Within PBEsol, MoCrC₂S₂ in P2/m is found to have a lattice parameter a of 4.698 Å, a cell length b of 2.993 Å, a lattice constant c of 5.642 Å, a ρ_calc of 5.059 g/cm^3, an avg. NN distance rNN of 2.031 Å and an interaxial angle β in the conventional cell of 102.3 deg.

Within mBJ, grattarolaite (Fe₃PO₇) in R3m (remark: not the ground state) is found to have a largest on-site spin moment of 4.185 Bohr magnetons. When it is measured, the ordered moment is 4.14 μB (rhombohedral, for Fe, neutron powder diffraction).